PET-OMAD-S (machine-learned potential) predicts that HfCuZn (space group Immm, orthorhombic) (remark: without LO-TO splitting) has a top zone-centre optical mode of 231 cm⁻¹.
PBEsol gives cubic perovskite BaFeO3 (+2.4% biaxial strain parallel to (111), zero out-of-plane strain) (remark: without LO-TO splitting) a top zone-centre optical mode of 423 cm⁻¹.
r2SCAN predicts that Ta3P5 (space group Cmcm, orthorhombic) ((010)-plane biaxial strain: +3%) (remark: without LO-TO splitting) has a top zone-centre optical mode of 418 cm⁻¹.
PET-OMat-S (machine-learned potential) predicts that MgHfAuZn (space group F-43m, cubic) (remark: without LO-TO splitting) has a top zone-centre optical mode of 239 cm⁻¹.
MACE-MPA-0 (machine-learned potential) gives CaZrSb2 (space group R3m, rhombohedral) (remark: without LO-TO splitting) a top zone-centre optical mode of 174 cm⁻¹.
PET-MAD-S 1.6 (machine-learned potential) gives CdZn2S2Te (space group Imm2, orthorhombic) (remark: without LO-TO splitting) a top zone-centre optical mode of 296 cm⁻¹.
Measurements on unstrained CuInS2 (I-42d) find a highest zone-centre phonon of 328 cm⁻¹ (infrared spectroscopy). r2SCAN gives CuAu-ordered CuInS2 (space group P-4m2, tetragonal) ((100)-plane biaxial strain: +2%) (remark: without LO-TO splitting) a top zone-centre optical mode of 296 cm⁻¹.
PBEsol gives Au4CuIn (space group C2/m) (remark: without LO-TO splitting) a top zone-centre optical mode of 172 cm⁻¹.
LDA gives NaGeSb (space group R3m, rhombohedral) (remark: without LO-TO splitting) a top zone-centre optical mode of 223 cm⁻¹.
r2SCAN predicts that Rb3TaS2Se2 (space group Fmm2, orthorhombic) (remark: without LO-TO splitting) has a top zone-centre optical mode of 431 cm⁻¹.
PET-OMat-S (machine-learned potential) gives Li2ZnGeSe4 (space group I-42m, tetragonal) (remark: without LO-TO splitting) a top zone-centre optical mode of 351 cm⁻¹.
HSE03 predicts that τ-MnAl (space group P4/mmm) (-2.4% biaxial strain in the (110) plane) (remark: doubtful; without LO-TO splitting) has a top zone-centre optical mode of 284 cm⁻¹.